Formula, Space group, System, observed, Method, Remark, Result
gamma titanium aluminide, -, at 9 GPa, -, DFT-PBE, -, lowest optical phonon frequency at Γ (imaginary shown as negative) 290.3 cm⁻¹
Al₃As₂Sb, "P3m1, #156", -, -, DFT-r2SCAN, -, m_e* 0.33 m_0
PbCdSSe, "R3m, #160", -, -, PBE0, -, calculated minimum vertical band gap 2.117 eV
lithium disilicate (Li₂Si₂O₅), "Ccc2, #37", -, -, HSE06@PBE, -, calculated minimum vertical band gap 7.192 eV
La, Im-3m, -, La (Fm-3m): volume 37.13 Å³/atom (diffraction), PBE+D3, -, volume per atom 37 Å3/atom
MoWO₆, "Imma, #74", -, -, HSE06@PBE, -, calculated minimum vertical band gap 1.799 eV
Cu₃BrI₂, "Cm, #8", Imm2 order, -, DFT-PBE, -, volume per atom 27 Å3/atom
InAgAsCl, "P3m1, #156", "+2% biaxial strain in the (0001) plane, other dimensions held", -, DFT (LDA), -, lowest optical phonon frequency at Γ (imaginary shown as negative) 27.73 cm⁻¹
ideal beta-cristobalite germania, "Fd-3m, #227", -, -, optB88-vdW, doubtful, harmonic mean of the directional hole effective masses 1.840 m_0
C15 MgZn2, Fd-3m, -, "MgZn2 (P63/mmc): formation enthalpy -32.7 kJ/mol (298 K, tin solution calorimetry)", DFT-r2SCAN, -, E_form -0.1 eV per atom
Ba2LaRuO6, C2/m, -, -, DFT (LDA), -, net spin moment 0.3 Bohr magnetons per atom
YGa₂InN₄, "P-42m, #111", -, -, DFT-PBEsol, -, volume per atom 14 Å3/atom
Sn₂TiSiO₈, "P3m1, #156", -, -, PW91, -, harmonic mean of the directional hole effective masses 2.770 m_0
TaKO₂S, "P4mm, #99", -, -, PET-OMat-S (machine-learned potential), -, elastic constant C44 30.70 GPa; Poisson's ratio ν_H in the Hill approximation 0.253; longitudinal sound speed in the polycrystalline material 4.853 km s⁻¹; S-wave velocity of the polycrystalline material 2.791 km s⁻¹; Θ_D (elastic) 346.4 K
CdZnTe2, P3m1, -, -, PBE+D3(BJ), -, E_form -0.4 eV per atom
AlIn₂Sb₃, "Imm2, #44", on the lattice of Ga2AlSb3, -, DFT-PBEsol, without LO-TO splitting, highest-frequency Γ mode without LO–TO splitting 353 cm⁻¹
Au3Bi2, P-3m1, -, -, SevenNet-0 (machine-learned potential), -, elastic constant C11 79.04 GPa; elastic constant C12 82.38 GPa; elastic constant C13 65.65 GPa; elastic constant C33 80.64 GPa; elastic constant C44 5.56 GPa
VPd₄Si, "Pmmn, #59", -, -, DFT-PBE, not the ground state, DOS within ~0.4 eV of E_F 0.885 states/eV per atom; degree of spin polarisation around E_F 43.67 %; maximum local spin moment 1.349 μ_B
rock-salt magnesia, -, -, band gap 7.6 eV, rSCAN, -, calculated minimum vertical band gap 5.625 eV
MnVZr, "Imma, #74", -, -, MACE-MPA-0 (machine-learned potential), -, lowest optical phonon frequency at Γ (imaginary shown as negative) 137.1 cm⁻¹
MoWS₂Se₂, "P3m1, #156", +1% biaxial strain in the (0001) plane, "MoWS2Se2 (alloy, P63/mmc): optical gap 1.74 eV (nanostructure, UV-Vis absorbance)", optB88-vdW, -, calculated band gap 0.2 eV
Ti₂SnPb₃O₉, "Cmmm, #65", -, -, DFT-r2SCAN, -, volume per atom 13 Å3/atom
Pd₂As, "Cmc2₁, #36", -0.75% biaxial strain in the (001) plane, -, SevenNet-0 (machine-learned potential), -, strain energy E_s 1.371 meV per atom; mean in-plane stress σ_∥ (positive = tensile) -0.422 GPa
ZnCdS₂, "R3m, #160", -, -, DFT-PBEsol, without LO-TO splitting, highest-frequency Γ mode without LO–TO splitting 324 cm⁻¹